First-principles data

We ran rev-vdW-DF2 on GeZnO₂ (P4mm) and found that its lowest zone-center optical phonon frequency (negative if imaginary) is 56.20 cm-1. We ran r²SCAN on Sn₂VS₃Se₃ (P3m1) (remark: doubtful: it includes the strain energy of another functional's geometry) and found that its E_form is -0.55 eV atom⁻¹. We ran rigid-ion Morse (force field) on ZnMgO₂ (P4/mmm) (+1% uniaxial strain along [100]) (remark: without LO-TO splitting) and found that its highest Γ-point phonon frequency is 661 cm-1. When CuNa₂F₄ (P2₁/c) (+1.5% biaxial strain in the (100) plane) is calculated with GGA-PBEsol, the average volume per atom is 12.4 A^3/atom. Experimentally, unstrained CuNa2F4 (P21/c) has a volume of 12.26 Å³/atom (diffraction). We ran rSCAN on MoCSi (I4mm) (+3% biaxial strain in the (001) plane) and found that its D(E) averaged from about 0.2 eV below to about 0.2 eV above EF is 0.676 states/eV per atom and its Fermi velocity averaged over the Fermi surface is 4.185 10⁵ m/s. We ran PBE+U on MnCaSiO₅ (C2/c) and found that its largest local spin magnetic moment μ_spin is 3.080 Bohr magnetons. We ran rev-vdW-DF2 on CuGe2SnO5 (P3m1) (+1.5% uniaxial strain along [1-100]) and found that its average volume per atom is 14.8 A^3/atom. When alpha-gallium phosphate (+1.5% shear strain between [1-100] and [0001]) is calculated with GGA-PBE, the ⟨dNN⟩ is 1.596 angstrom, the minimum distance from Ga to its nearest neighbors is 1.838 angstrom and the d_max from Ga to its first coordination shell is 1.849 angstrom.